[DFT-PBEsol] TlGaPAs (R3m): elastic tensor component C44 = 28.80 GPa, Poisson's ratio (Voigt–Reuss–Hill average) = 0.274, longitudinal wave speed c_L in a polycrystal = 4.045 km s⁻¹, polycrystalline transverse sound velocity = 2.257 km s⁻¹, Debye temperature (elastic) = 256.4 K
[MACE-MPA-0 (machine-learned potential)] Ta2VN3 (P-62m): elastic tensor component C44 = 97.19 GPa, Poisson's ratio (Voigt–Reuss–Hill average) = 0.445, longitudinal wave speed c_L in a polycrystal = 6.286 km s⁻¹, polycrystalline transverse sound velocity = 1.974 km s⁻¹, Debye temperature (elastic) = 303.3 K
[DFT (LDA)] LiCu2Al (Fm-3m): elastic tensor component C44 = 90.61 GPa, Poisson's ratio (Voigt–Reuss–Hill average) = 0.301
[PET-OMAD-S (machine-learned potential)] BaGaSnH (P3m1): elastic tensor component C44 = 30.53 GPa, Poisson's ratio (Voigt–Reuss–Hill average) = 0.229, longitudinal wave speed c_L in a polycrystal = 3.565 km s⁻¹, polycrystalline transverse sound velocity = 2.113 km s⁻¹, Debye temperature (elastic) = 244.4 K
[DFT-PBEsol] hexagonal-diamond Ge (P63/mmc), at 1.5 GPa: elastic tensor component C44 = 38.81 GPa, Poisson's ratio (Voigt–Reuss–Hill average) = 0.234, longitudinal wave speed c_L in a polycrystal = 5.034 km s⁻¹, polycrystalline transverse sound velocity = 2.967 km s⁻¹, Debye temperature (elastic) = 347.9 K; vs experiment: Ge (Fd-3m) at ambient pressure: Poisson's ratio 0.278 (close to -s12/s11, cube-axis value), longitudinal speed of sound 5400 m/s (low frequency); Ge (cubic, Fd-3m) at ambient pressure: transverse speed of sound 3.207 km/s (0 K); Ge (diamond, Fd-3m) at ambient pressure: Debye temperature 378 K (0 K)
[PET-OMat-S (machine-learned potential)] Al2TaRu3 (P4/mmm): elastic tensor component C44 = 98.72 GPa, Poisson's ratio (Voigt–Reuss–Hill average) = 0.274, longitudinal wave speed c_L in a polycrystal = 5.916 km s⁻¹, polycrystalline transverse sound velocity = 3.301 km s⁻¹, Debye temperature (elastic) = 449.2 K
[MACE-MPA-0 (machine-learned potential)] WVN2 (P-6m2): elastic tensor component C44 = 132.7 GPa, Poisson's ratio (Voigt–Reuss–Hill average) = 0.301, longitudinal wave speed c_L in a polycrystal = 6.813 km s⁻¹, polycrystalline transverse sound velocity = 3.635 km s⁻¹, Debye temperature (elastic) = 574.0 K
[EAM (force field)] TiCuAl (I4mm) (remark: doubtful: it relaxed to a cell whose proportions differ from the given one's by over 8%): elastic tensor component C44 = 53.97 GPa, Poisson's ratio (Voigt–Reuss–Hill average) = 0.315, longitudinal wave speed c_L in a polycrystal = 5.027 km s⁻¹, polycrystalline transverse sound velocity = 2.613 km s⁻¹, Debye temperature (elastic) = 348.7 K
[PET-OMat-S (machine-learned potential)] Ga2AlSbAs2 (I-4m2): elastic tensor component C44 = 43.79 GPa, Poisson's ratio (Voigt–Reuss–Hill average) = 0.247, hardness (Vickers, empirical estimate) = 5.122 GPa, longitudinal wave speed c_L in a polycrystal = 4.628 km s⁻¹, polycrystalline transverse sound velocity = 2.681 km s⁻¹, Debye temperature (elastic) = 300.2 K
[DFT-PBEsol] zinc-blende GaAs: elastic tensor component C44 = 54.72 GPa, Poisson's ratio (Voigt–Reuss–Hill average) = 0.245, hardness (Vickers, empirical estimate) = 6.485 GPa, longitudinal wave speed c_L in a polycrystal = 4.904 km s⁻¹, polycrystalline transverse sound velocity = 2.850 km s⁻¹, Debye temperature (elastic) = 332.4 K; vs experiment: C44 59.6 GPa (zincblende), Poisson's ratio 0.29 (sphalerite), Knoop hardness 7.5 GPa, longitudinal speed of sound 5.24 km/s, transverse speed of sound 3.35 km/s (300 K), Debye temperature 360 K (300 K)
[DFT-PBEsol] HfNb2N3 (I4/mmm): elastic tensor component C44 = 70.95 GPa, Poisson's ratio (Voigt–Reuss–Hill average) = 0.306, longitudinal wave speed c_L in a polycrystal = 6.806 km s⁻¹, polycrystalline transverse sound velocity = 3.600 km s⁻¹, Debye temperature (elastic) = 541.5 K
[DFT-PBEsol] TaWMoRu (F-43m): elastic tensor component C44 = 118.6 GPa, orientationally averaged unscreened plasma frequency = 5.039 eV, ρ_0λ averaged over transport directions = 9.231 10⁻¹⁶ Ω m², Poisson's ratio (Voigt–Reuss–Hill average) = 0.315, longitudinal wave speed c_L in a polycrystal = 5.457 km s⁻¹, polycrystalline transverse sound velocity = 2.838 km s⁻¹
[PET-OMAD-S (machine-learned potential)] Ti (P6/mmm), at 6 GPa: elastic tensor component C44 = 42.91 GPa, Poisson's ratio (Voigt–Reuss–Hill average) = 0.308, longitudinal wave speed c_L in a polycrystal = 6.408 km s⁻¹, polycrystalline transverse sound velocity = 3.373 km s⁻¹, Debye temperature (elastic) = 448.9 K; vs experiment: Ti (P6/mmm) at ambient pressure: C44 70.5 GPa (300 K, measured polycrystal stiffness); Ti (P63/mmc) at ambient pressure: Poisson's ratio 0.34 (>99% pure), longitudinal speed of sound 6130 m/s, or 6.13 km/s (293 K), transverse speed of sound 3.1 km/s (iodide titanium crystal bar), Debye temperature 420 K (low-temperature value)
[DFT-r2SCAN] CoAgAl2 (Fm-3m): elastic tensor component C44 = 84.68 GPa, orientationally averaged unscreened plasma frequency = 6.052 eV, ρ_0λ averaged over transport directions = 8.422 10⁻¹⁶ Ω m², Poisson's ratio (Voigt–Reuss–Hill average) = 0.353, longitudinal wave speed c_L in a polycrystal = 5.635 km s⁻¹, polycrystalline transverse sound velocity = 2.683 km s⁻¹
[DFT-PBEsol] LiAsH6 (R-3): elastic tensor component C44 = 16.30 GPa, Poisson's ratio (Voigt–Reuss–Hill average) = 0.265, longitudinal wave speed c_L in a polycrystal = 4.084 km s⁻¹, polycrystalline transverse sound velocity = 2.310 km s⁻¹, Debye temperature (elastic) = 381.3 K
[PET-OMat-S+D3(BJ) (machine-learned potential)] Cu2InScO4 (R-3m): elastic tensor component C44 = 16.40 GPa, Poisson's ratio (Voigt–Reuss–Hill average) = 0.367, longitudinal wave speed c_L in a polycrystal = 5.821 km s⁻¹, polycrystalline transverse sound velocity = 2.664 km s⁻¹, Debye temperature (elastic) = 377.1 K
[PET-OMAD-S (machine-learned potential)] In2AlN3 (P-3m1): elastic tensor component C44 = 108.9 GPa, Poisson's ratio (Voigt–Reuss–Hill average) = 0.246, longitudinal wave speed c_L in a polycrystal = 6.781 km s⁻¹, polycrystalline transverse sound velocity = 3.934 km s⁻¹, Debye temperature (elastic) = 582.2 K
[MACE-MPA-0 (machine-learned potential)] TiRuAl (I4mm): elastic tensor component C44 = 81.44 GPa, Poisson's ratio (Voigt–Reuss–Hill average) = 0.296, longitudinal wave speed c_L in a polycrystal = 6.067 km s⁻¹, polycrystalline transverse sound velocity = 3.265 km s⁻¹, Debye temperature (elastic) = 441.5 K
[PET-MAD-S 1.6 (machine-learned potential)] TiNbC (P3m1) (remark: doubtful: the cell is unstable against strain in DFT): elastic tensor component C44 = 20.39 GPa, Poisson's ratio (Voigt–Reuss–Hill average) = 0.380, longitudinal wave speed c_L in a polycrystal = 5.993 km s⁻¹, polycrystalline transverse sound velocity = 2.635 km s⁻¹, Debye temperature (elastic) = 370.9 K
[DFT-PBEsol] B2 CoGa: elastic tensor component C44 = 123.0 GPa, orientationally averaged unscreened plasma frequency = 4.241 eV, ρ_0λ averaged over transport directions = 13.81 10⁻¹⁶ Ω m², Poisson's ratio (Voigt–Reuss–Hill average) = 0.335, longitudinal wave speed c_L in a polycrystal = 5.683 km s⁻¹, polycrystalline transverse sound velocity = 2.833 km s⁻¹
[PET-OMAD-S (machine-learned potential)] CaAgTeF (P4/nmm): elastic tensor component C44 = 24.93 GPa, Poisson's ratio (Voigt–Reuss–Hill average) = 0.325, longitudinal wave speed c_L in a polycrystal = 3.812 km s⁻¹, polycrystalline transverse sound velocity = 1.940 km s⁻¹, Debye temperature (elastic) = 238.0 K
[PET-OMAD-S (machine-learned potential)] SiC (P-6m2): elastic tensor component C44 = 82.61 GPa, Poisson's ratio (Voigt–Reuss–Hill average) = 0.210, longitudinal wave speed c_L in a polycrystal = 11.07 km s⁻¹, polycrystalline transverse sound velocity = 6.701 km s⁻¹, Debye temperature (elastic) = 995.7 K; vs experiment: SiC (3C, F-43m): Debye temperature 1200 K (300 K); SiC (phase not stated): longitudinal speed of sound 12200 m/s (ceramic, density 3.1 g/cm3, acoustic microscopy pulse echo), transverse speed of sound 7485 m/s, or 7.485 km/s (ceramic); SiC (α, P63mc): Poisson's ratio 0.142 (ceramic, 298 K, sintered)
[PET-OMat-S (machine-learned potential)] Hf2NbCN2 (P-3m1): elastic tensor component C44 = 184.3 GPa, Poisson's ratio (Voigt–Reuss–Hill average) = 0.251, longitudinal wave speed c_L in a polycrystal = 6.301 km s⁻¹, polycrystalline transverse sound velocity = 3.633 km s⁻¹, Debye temperature (elastic) = 528.4 K
[PBE+D3(BJ)] fluorite-type LuH2 (Fm-3m): elastic tensor component C44 = 81.69 GPa, orientationally averaged unscreened plasma frequency = 5.140 eV, ρ_0λ averaged over transport directions = 13.77 10⁻¹⁶ Ω m², Poisson's ratio (Voigt–Reuss–Hill average) = 0.229, longitudinal wave speed c_L in a polycrystal = 4.369 km s⁻¹, polycrystalline transverse sound velocity = 2.591 km s⁻¹
[rev-vdW-DF2] Sr2ZnP2 (I4/mmm): elastic tensor component C44 = -4.65 GPa
[DFT-PBEsol] fcc Pb: elastic tensor component C44 = 19.76 GPa, Poisson's ratio (Voigt–Reuss–Hill average) = 0.380, longitudinal wave speed c_L in a polycrystal = 2.358 km s⁻¹, polycrystalline transverse sound velocity = 1.039 km s⁻¹, Debye temperature (elastic) = 112.3 K; vs experiment: C44 14.4 GPa (single crystal, 293 K, adiabatic, vibrating rod resonance), Poisson's ratio 0.43 (isotropic), longitudinal speed of sound 1.96 km/s (298 K, rolled), transverse speed of sound 0.7 km/s (isotropic), Debye temperature 88 K (approximate value)
[PET-OMat-S (machine-learned potential)] IrCuAl2 (P4/mmm): elastic tensor component C44 = 99.72 GPa, Poisson's ratio (Voigt–Reuss–Hill average) = 0.322, longitudinal wave speed c_L in a polycrystal = 5.078 km s⁻¹, polycrystalline transverse sound velocity = 2.600 km s⁻¹, Debye temperature (elastic) = 363.9 K
[MACE-MPA-0 (machine-learned potential)] Ta2VNbC2 (P3m1): elastic tensor component C44 = 82.87 GPa, Poisson's ratio (Voigt–Reuss–Hill average) = 0.314, longitudinal wave speed c_L in a polycrystal = 6.072 km s⁻¹, polycrystalline transverse sound velocity = 3.162 km s⁻¹, Debye temperature (elastic) = 445.0 K
[PET-MAD-S 1.6 (machine-learned potential)] ordered Mg0.5Zn0.5Se (P3m1): elastic tensor component C44 = 17.64 GPa, Poisson's ratio (Voigt–Reuss–Hill average) = 0.320, longitudinal wave speed c_L in a polycrystal = 4.412 km s⁻¹, polycrystalline transverse sound velocity = 2.270 km s⁻¹, Debye temperature (elastic) = 260.4 K
[DFT-PBEsol] ordered GaP0.5Sb0.5 (P-4m2): elastic tensor component C44 = 47.28 GPa, Poisson's ratio (Voigt–Reuss–Hill average) = 0.251, hardness (Vickers, empirical estimate) = 5.821 GPa, longitudinal wave speed c_L in a polycrystal = 4.796 km s⁻¹, polycrystalline transverse sound velocity = 2.766 km s⁻¹, Debye temperature (elastic) = 316.7 K
[DFT-PBEsol] VRuSi (F-43m): elastic tensor component C44 = 47.45 GPa, Poisson's ratio (Voigt–Reuss–Hill average) = 0.407, longitudinal wave speed c_L in a polycrystal = 6.173 km s⁻¹, polycrystalline transverse sound velocity = 2.440 km s⁻¹, Debye temperature (elastic) = 333.0 K
[PET-OMAD-S (machine-learned potential)] defect chalcopyrite HgIn2Te4: elastic tensor component C44 = 19.09 GPa, Poisson's ratio (Voigt–Reuss–Hill average) = 0.248, longitudinal wave speed c_L in a polycrystal = 2.524 km s⁻¹, polycrystalline transverse sound velocity = 1.460 km s⁻¹, Debye temperature (elastic) = 148.5 K